Calculated properties

At the r2SCAN level, MnGa$_{4}$ [Im-3m] shows a DOS within ~0.4 eV of E$_{F}$ of 0.228 states/eV per atom and a highest spin moment of any atom of 1.876 μ_B. In the lab, it shows an ordered moment of 0.8 μB (cubic PtHg4 type, for Mn, 1.5 K, neutron powder diffraction).

At the PBEsol level, Hf$_{3}$N$_{2}$ [R3m] (under biaxial strain of +1.5% in the (0001) plane) shows a DOS within ~0.2 eV of E$_{F}$ of 0.625 states/eV per atom, an E$_{strain}$ of 7.305 meV/atom and an average in-plane normal stress (+ tensile, − compressive) of 5.463 GPa.

According to PBEsol, Rb2PtS2 [Immm] (remark: doubtful) has a harmonic average of the effective mass of holes over crystal directions of 1.391 m0.

At the PBE level, LuSiGeNbO$_{8}$ [I-4m2] shows a computed band gap E$_{g}$ of 3.0 eV.

According to PBE, LaCrO3 [Pnma] (spins alternating (001) planes) has a volumetric mass density of 6.643 g/cc and a nearest-neighbor distance averaged over all atoms of 2.073 angstrom. As measured, LaCrO3 (perovskite, Pnma) has a density of 6.74 g/cm³.

At the PBEsol level, HoPtBi [F-43m] (remark: not the ground state) shows a DOS within ~0.2 eV of E$_{F}$ of 2.098 states/eV per atom, a mean Fermi velocity ⟨v$_{F}$⟩ of 0.903 10⁵ m/s, a spin polarisation near the Fermi level of -88.15 % and a highest spin moment of any atom of 3.606 μ_B.

At the PBEsol+U level, ZrTiO$_{4}$ [Pc] shows a conduction-band effective mass of 1.71 m0.

At the LDA level, rocksalt CsF (at a pressure of 2 GPa) shows a computed minimum direct band gap of 6.191 eV.

According to PBE, Li$_{2}$BiCl$_{5}$ [I4/m] has a formation energy from the elements of -1.4 eV/atom.

At the PBEsol level, Cd$_{2}$ZnTe$_{3}$ [Imm2] shows a Voigt–Reuss–Hill shear modulus of 16.62 GPa, a VRH Young's modulus of 44.31 GPa, a VRH Poisson's ratio of 0.333, a v$_{L}$ (polycrystal) of 3.378 km/s and a transverse acoustic velocity v$_{T}$ in polycrystalline form of 1.689 km/s.

At the PBE level, MnFe2Co4Ni5 [Pmmm] shows a DOS within ~0.4 eV of E$_{F}$ of 1.011 states/eV per atom, a spin polarisation near the Fermi level of -19.29 % and a highest spin moment of any atom of 2.703 μ_B.

At the PBEsol level, tetragonal HfO$_{2}$ (under biaxial strain of -1.2% in the (100) plane) (remark: doubtful) shows a harmonic average of the effective mass of holes over crystal directions of 2.109 m0.

At the PBE+U level, PbCr3O4F6 [Fm-3m] shows a highest spin moment of any atom of 2.490 μ_B.

At the optB88-vdW level, NbAlN [P4/nmm] (remark: doubtful: it includes the strain energy of another functional's geometry) shows a formation energy from the elements of -0.7 eV/atom.

According to PBE, ZrTaSi$_{4}$ [F222] (remark: doubtful: it includes the strain energy of another functional's geometry) has a formation energy from the elements of -0.5 eV/atom.

At the PBEsol level, Ti$_{2}$N$_{2}$O [Cc] (remark: doubtful) shows a conduction-band effective mass of 1.42 m0.